Calculated properties

tetragonal elemental nitrogen in #136 was studied in LDA, where its volume per atom equals 16.7 Å³/atom.
hexagonal AuTi4C2As in #187 (+1.5% uniaxial strain along [11-20]) was studied in PBEsol, where its volume per atom equals 13.3 Å³/atom.
Within EAM (force field), tetragonal Pd8Fe in #139 is found to have a volume per atom of 14.4 Å³/atom.
Within HSE06, hexagonal GaV2B in #194 is found to have a volume per atom of 12.2 Å³/atom.
trigonal InPd6La2 in #164 was studied in SOGGA, where its volume per atom equals 19.2 Å³/atom.
rhombohedral PtFeO3 in #148 was studied in r²SCAN (remark: not the ground state), where its volume per atom equals 10.9 Å³/atom.
Within PET-OMAD-S (machine-learned potential), orthorhombic Cu3Pt3Hf2 in #47 (at 1.5 GPa) is found to have a volume per atom of 14.8 Å³/atom.
trigonal Nb2WS4Se2 in #156 was studied in r2SCAN+D3(BJ), where its volume per atom equals 20.3 Å³/atom.
tetragonal TaLuN2O in #99 (at 10 GPa) was studied in PBEsol, where its volume per atom equals 12.5 Å³/atom.
Within MACE-MPA-0+D3(BJ) (machine-learned potential), monoclinic C4H5F2NO2 in #14 (at 4.5 GPa) is found to have a volume per atom of 8.2 Å³/atom. Experimentally, C4H5F2NO2 (P21/c) at ambient pressure has a volume of 9.49 Å³/atom (293 K, diffraction).
Within r²SCAN, cubic AgNi4Se8 in #216 (+0.8% uniaxial strain along [111]) is found to have a volume per atom of 20.3 Å³/atom.
trigonal Cu2ScCaGe2 in #164 was studied in MACE-MPA-0 (machine-learned potential), where its volume per atom equals 18.6 Å³/atom.
Li4Hf2Se5S in Pm was studied in PET-OMat-S (machine-learned potential), where its volume per atom equals 20.5 Å³/atom.
trigonal AlGaCu2O4 in #164 was studied in LDA, where its volume per atom equals 10.2 Å³/atom.
Within PET-OMAD-S+D3(BJ) (machine-learned potential), rhombohedral Ga6InN7 in #160 (-0.5% uniaxial strain along [1-100]) is found to have a volume per atom of 11.7 Å³/atom.
Within r2SCAN+rVV10, trigonal W6Ti7O30 in #143 is found to have a volume per atom of 12.1 Å³/atom.
Within PET-OMat-S+D3(BJ) (machine-learned potential), cubic Li3SeH in #221 (-0.5% biaxial strain in the (111) plane) is found to have a volume per atom of 11.1 Å³/atom.
Within r²SCAN, tetragonal Al2CuMo in #123 (+2.4% biaxial strain in the (100) plane) is found to have a volume per atom of 14.1 Å³/atom.
wurtzite InAs in P63mc was studied in PET-OMat-S+D3(BJ) (machine-learned potential), where its volume per atom equals 28.6 Å³/atom. As measured, InAs (F-43m) has a volume of 27.79 Å³/atom (diffraction).
Within PET-OMAD-S (machine-learned potential), trigonal AuPd2Te6 in #162 (-2.4% biaxial strain in the (0001) plane) is found to have a volume per atom of 23.9 Å³/atom.
Within PBEsol, monoclinic GaNa4Cl5 in #12 (-1% biaxial strain in the (001) plane) is found to have a volume per atom of 22.5 Å³/atom.
Within r2SCAN+rVV10, triclinic C12H14MnN4O14 in #2 is found to have a volume per atom of 9.2 Å³/atom. When it is measured, the volume is 9.99 Å³/atom (297 K, diffraction).
Within r²SCAN, cubic Ga3Pu in #221 is found to have a volume per atom of 19.2 Å³/atom.
Within r²SCAN, monoclinic Ga2Au2Pd3 in #12 is found to have a volume per atom of 16.1 Å³/atom.
tetragonal AuRu5 in #123 was studied in LDA, where its volume per atom equals 13.8 Å³/atom.
Within rev-vdW-DF2, rhombohedral calcium subnitride in #166 is found to have a volume per atom of 23.4 Å³/atom. Experiment gives it a volume of 24.02 Å³/atom (298 K, diffraction).
Within PBEsol, tetragonal Pd2PtMn in #123 is found to have a volume per atom of 14.3 Å³/atom.
scheelite yttrium orthoniobate was studied in PBEsol, where its volume per atom equals 12.1 Å³/atom. In experiments on YNbO4 (C2/c), the volume is 12.22 Å³/atom (diffraction).
orthorhombic Al2In2AsSb3 in #42 was studied in PBEsol, where its volume per atom equals 30.1 Å³/atom.
Within PBEsol, tetragonal Co2Y2LaB2O3 in #139 (-0.5% biaxial strain in the (001) plane) is found to have a volume per atom of 12.2 Å³/atom.
Within r²SCAN, monoclinic Mo2Ta2ZrC5 in #12 (+1% biaxial strain in the (100) plane) is found to have a volume per atom of 11.5 Å³/atom.
rhombohedral ScY3O6 in #148 was studied in HSE06, where its volume per atom equals 14.0 Å³/atom.